Simulation summary

When KAcSeTe(11-20) [No. 160] (4.6 Å film) is calculated with HSE12, the calculated band gap is 3.40 eV.

We ran DFT-r2SCAN on Co substituting for Al in Cu3AlTe4 [P-43m] (1 in 4) and found that its lattice constant a is 5.822 Å, its mean distance from the doped site to its 10 nearest neighbours is 2.778 Å and its change in volume per atom is -0.406 %.

When Sr2SbAsO6 [No. 12] is calculated with PBEsol+D3, the calculated band gap is 0.99 eV.

We ran HSEsol on In2AlGa2As4Bi [No. 20] (remark: doubtful: it includes the strain energy of another functional's geometry) and found that its energy of mixing from In2Al3As4Bi and In2Ga3As4Bi in the I-4m2 structure is 8.844 meV/atom.

We ran OFR2 on Ga3Bi(10-10) [No. 194] (5.7 Å film) (remark: doubtful: it includes the strain energy of another functional's geometry) and found that its surface energy is 0.34 J/m2.

We ran OFR2 on PtCuAl [No. 164] and found that its density of states within about 0.4 eV of the Fermi level is 0.337 states/eV per atom.

We ran DFT-r2SCAN on SrTaF7 [P21/m] and found that its energy of formation is -3.83 eV/atom.

When TaCu2 [No. 191] is calculated with DFT-PBEsol, the bulk modulus is 197 GPa.

When VPt3 [No. 194] is calculated with DFT-r2SCAN, the net moment is 0.28 μB/atom. In the lab, VPt3 (Pm-3m) shows a saturation moment per atom of 0.025 μB (4.2 K, high-field magnetization to 150 kOe).

We ran DFT-PBEsol on a cobalt-for-iron substitution in filled skutterudite EuFe4P12 (1 in 8) and found that its lattice constant a is 7.713 Å, its mean distance from the doped site to its 6 nearest neighbours is 2.232 Å and its change in volume per atom is -0.130 %.

We ran DFT-PBEsol on the (010) surface of V3B4 [Immm] (4.5 Å film) and found that its density of states within about 0.2 eV of the Fermi level is 0.883 states/eV per atom.

When RbKCdO2(110) [No. 107] (5.6 Å film) is calculated with SOGGA, the electron affinity is 2.01 eV.

We ran DFT-PBEsol on MnFe2PdNi2(110) [No. 99] (7.4 Å film) and found that its work function is 4.58 eV.

When BaPdGeSi2(100) [No. 107] (4.4 Å film) is calculated with DFT (LDA) (remark: doubtful: it includes the strain energy of another functional's geometry), the surface energy is 1.03 J/m2.

When BiSO3F(010) [No. 11] (14.2 Å film) is calculated with DFT-HSE06, the calculated smallest direct gap is 4.284 eV.

When AuAg3(001) [No. 63] (9.4 Å film) is calculated with DFT-r2SCAN, the mean distance to the nearest neighbour is 2.885 Å, the distance between the film's outermost nuclei is 7.140 Å and the shortest distance between two atoms is 2.879 Å.